Computed values

1. Hf<sub>2</sub>Ru<sub>3</sub>In<sub>2</sub> in I4/mmm, tetragonal: DFT-r2SCAN volume 17.5 Å³/atom
2. MgCrO4 in P3121, (01-12) surface, no spin: DFT-r2SCAN γ<sub>surf</sub> 0.41 J m⁻²
3. Sc7Pd39BeSn8Si in Imm2: DFT-PBEsol ρ 9.75 g/cm3, signed distance to the hull of all other phases (positive above) 67 meV per atom, DOS(E<sub>F</sub>) 0.22 per eV per atom
4. La7Cu16InO32 in P2: DFT-HSE06 formation energy from the elements -1.57 eV atom⁻¹
5. Ca<sub>2</sub>Os<sub>3</sub>Zn in P6<sub>3</sub>/mmc, hexagonal: DFT (LDA) bulk modulus K 165 GPa
6. SrAg<sub>2</sub>SiS<sub>4</sub> in I-42m, tetragonal, face: (0 0 1): r2SCAN+rVV10 mean surface energy of the equilibrium morphology 0.53 J m⁻², Wulff area fraction of the main facet family 50 %, particle flatness (Wulff model) 1, elongation of the Wulff shape 1.12, sphericity of the Wulff shape 0.90, nanoparticle formation energy (size 5 nm) -0.927 eV atom⁻¹
7. TlBi<sub>11</sub>O<sub>6</sub>F<sub>24</sub>(011) surface in P1, triclinic: r2SCAN+rVV10 γ<sub>surf</sub> 0.50 J m⁻²
8. NaYSiO<sub>4</sub>(010) surface in Pnma, orthorhombic: DFT-r2SCAN (remark: may be polar) γ<sub>surf</sub> 1.38 J m⁻²
9. C40 TaSi<sub>2</sub>: DFT-r2SCAN elastic shear modulus 157 GPa, Young's modulus E 371 GPa; vs experiment: shear modulus = 151 GPa (295 K, resonant ultrasound spectroscopy), Young's modulus = 359 GPa (295 K, resonant ultrasound spectroscopy)
10. InSb<sub>3</sub>O<sub>6</sub>(PO<sub>4</sub>)<sub>2</sub> in C2/m, monoclinic: r2SCAN+rVV10 net spin moment 0.00 μB per atom
11. Ta<sub>2</sub>Ru<sub>2</sub>SnTe(112) surface in I-42d, tetragonal: DFT-r2SCAN (remark: may be polar) γ<sub>surf</sub> 1.96 J m⁻²
12. BaB<sub>4</sub> in I4/mmm, tetragonal: r2SCAN+rVV10 volume 13.7 Å³/atom